Computed values

At the PBE level, Lu2Si2O7 (space group C2/m) shows a lattice constant a of 6.764 Å, a lattice constant b of 8.869 Å, a lattice constant c of 4.761 Å, a density of 6.166 g/cm³, a mean distance to the nearest neighbour of 1.744 Å and a β of the conventional cell of 102.3 °. In the lab, it shows a = 6.762, b = 8.835, c = 4.711 Å (293 K, X-ray diffraction, on the paper's own axes) and a density of 6.23 g/cm³ (thortveitite type, monoclinic).

According to PBEsol, Ca2Ge2Se3Te3 (space group Cm) has a lattice constant a of 16.26 Å, a lattice constant b of 4.792 Å, a lattice constant c of 7.213 Å, a density of 5.084 g/cm³, a mean distance to the nearest neighbour of 2.731 Å and a β of the conventional cell of 100.8 °.